Computed values

CuPS3 [P42/mnm] by DD-r²SCANH → calculated E_gap 2.43 eV; vs experiment: band gap 2.2 eV (298 K, UV-vis diffuse reflectance)
Ti₂ZnSi [P4/mmm] by HSE → calculated E_gap 0.00 eV